DFT results

We ran SevenNet-0 (machine-learned potential) on the FeZr2 (101) surface (I4/mcm, #140) (8.3 Å film) and found that its γ_surf is 1.65 J/m2.
When a neutral Se vacancy (site 3 of 6) in MoW3S2Se6 (P3m1, #156) (36-atom cell) is calculated with PBE+D3(BJ), the average nearest-neighbor outward relaxation at the defect site is -0.078 Å and the maximum change in position of a host atom is 0.087 Å.
We ran LDA on the BiIn (100) surface (P4/nmm, #129) (12.2 Å film) and found that its theoretical VBM–CBM gap is 0.00 eV.
We ran RPBE on the Pd (111) surface (4.5 Å film) and found that its DOS near EF (about ±0.2 eV) is 2.307 states/eV per atom.
When the FeCo (010) surface (P2_1/m, #11) (5.9 Å film) is calculated with PET-OMat-S (machine-learned potential), the γ_surf is 2.36 J/m2.
We ran HSE06 on a sheet of SbOBr (P4/nmm) (2 layers) and found that its theoretical VBM–CBM gap is 2.40 eV.
When Au2SrO4 (I4_1/a, #88) is calculated with r²SCAN, the a is 6.220 Å and the lattice parameter c is 10.21 Å. Measurements on it find a = 6.182, c = 10.17 Å (diffraction).
When a neutral Mo vacancy in Al5Mo (P6_322, #182) (48-atom cell, Al-rich) is calculated with PBEsol, the formation enthalpy is 1.65 eV.
We ran PBEsol on Sn7GeSi4C4 (Cm, #8) and found that its DOS near EF (about ±0.4 eV) is 0.333 states/eV per atom and its mixing energy relative to Ge2SiC and Sn2SiC in the Pmn21 structure is 1.912 meV atom⁻¹.
We ran HSEsol on a (11-20)-cut slab of Na2HCl (about 7 Å thick ({110} on the underlying cubic axes), with I for the outermost Cl) and found that its theoretical minimum direct band gap is 4.397 eV.
When a Cl substitutional on Se in tiemannite (HgSe) (1 in 16) is calculated with LDA (remark: doubtful: it includes the strain energy of another functional's geometry), the substitution energy is -0.30 eV.
When a Hf substitutional on Nb in A15 GaNb3 (1 in 24) is calculated with PBE, the a is 5.188 Å, the mean distance between the dopant and its 14 nearest neighbours is 3.044 Å and the change in average atomic volume is 0.717 %.
We ran rev-vdW-DF2 on an ultrathin sheet of PbGeCTe (R3m, #160) (3 layers) and found that its mean nearest-neighbour distance is 2.293 Å, its out-of-plane distance between the outermost atoms is 24.01 Å and its average interlayer spacing is 9.141 Å.
We ran r²SCAN on Os4Cs2O11N (P1, #1) (close pair) and found that its minimum distance between the two nitrogen atoms is 2.434 Å.
When CuAl (R-3m) is calculated with PBEsol, the E_form is -0.12 eV atom⁻¹. Measurements on CuAl (C2/m) find a formation enthalpy of -9.8 kcal/mol (298 K).
When SnNbS2Se2 (P3m1, #156) is calculated with LDA, the DOS near EF (about ±0.4 eV) is 0.356 states/eV per atom.
When HfGe2SiO8 (Cmmm, #65) is calculated with HSE06@PBE, the theoretical width of the largest electronic gap close to EF is 4.160 eV and the theoretical energy gap between occupied and unoccupied states is 4.160 eV.
We ran PBE+D3(BJ) on TaHf3S3Se5 (Pm, #6) and found that its a is 5.986 Å, its unit cell dimension b is 3.595 Å, its lattice parameter c is 12.47 Å, its mass density is 7.473 g/cm³, its mean nearest-neighbour distance is 2.561 Å and its angle between the a and c axes of the conventional cell is 90.08 degrees.
We ran PBEsol on a Ba substitutional on Sr in GaSr6N5 (P6_3/mcm, #193) (1 in 12) (remark: doubtful) and found that its mean distance between the dopant and its 3 nearest neighbours is 2.660 Å.
We ran PET-OMat-S (machine-learned potential) on a neutral C vacancy (site 2 of 6) in HfSiC2 (P3m1, #156) (36-atom cell, from the pure elements) and found that its formation enthalpy is 1.50 eV.
When the WC-type NbN (11-20) surface (P-6m2, #187) (4.4 Å film) is calculated with PET-OMat-S (machine-learned potential), the γ_surf is 2.65 J/m2.
We ran PBEsol on Al4GaAs4Sb (R3m, #160) and found that its a is 4.076 Å, its lattice parameter c is 49.92 Å, its mass density is 4.155 g/cm³, its mean nearest-neighbour distance is 2.471 Å and its separation of the closest pair of atoms is 2.445 Å.
We ran HSE06@PBE on the rh-In2O3 (0001) surface (9.7 Å film) and found that its VBM depth below vacuum is 7.73 eV. As measured, In2O3 (Ia-3) has an ionisation energy of 8.15 eV.
We ran PBEsol on Sn3SiGe4 (P-43m) and found that its a is 5.969 Å.
We ran PBEsol on a Ga substitutional on Al (site 1 of 2) in AlScN2 (P-3m1, #164) (1 in 12) and found that its a is 3.026 Å, its lattice parameter c is 14.81 Å, its mean distance between the dopant and its 6 nearest neighbours is 2.125 Å and its change in average atomic volume is 0.480 %.
We ran r²SCAN on an As substitutional on Ge in Al2Y2GeSi (C2/m, #12) (16.7% As) and found that its DOS near EF (about ±0.4 eV) is 0.262 states/eV per atom.
When Ti2CN (R-3m, #166) is calculated with PBE, the volume per atom is 9.9 Å³/atom.
We ran r²SCAN on the (100) surface of Ti3CN2 (C2/m) (4.5 Å film) and found that its γ_surf is 3.67 J/m2.
We ran PBE on spinel Si3N4 and found that its theoretical VBM–CBM gap is 3.33 eV. Measurements on Si3N4 (Fd-3m) find a band gap of 5.05 eV.
When a neutral Ge antisite on the Sn site in Sn2Si5Ge7 (Imm2, #44) (28-atom cell, from the pure elements) is calculated with r²SCAN, the formation enthalpy is -0.18 eV.
We ran PBEsol on N substituting for O (next to 2 Ge and 1 Sn) in ZrSnGeSiO8 (Pm) (12.5% N) and found that its total magnetic moment per cell is 1 Bohr magnetons and its maximum spin magnetic moment on a single atom is 0.625 Bohr magnetons.
We ran rev-vdW-DF2 on GeSe (I4/mmm, #139) and found that its volume per atom is 22.1 Å³/atom. Experimentally, GeSe (Pnma) has a volume of 22.91 Å³/atom (diffraction).